Calculated properties

## EuLiPSe4 (Ama2)
r²SCAN results
length of lattice vector a: 9.807 Å
unit-cell parameter b: 9.915 Å
lattice constant c: 7.470 Å
measured: a = 10.559, b = 10.415, c = 6.492 Å (crystal structure refinement, on the paper's own axes)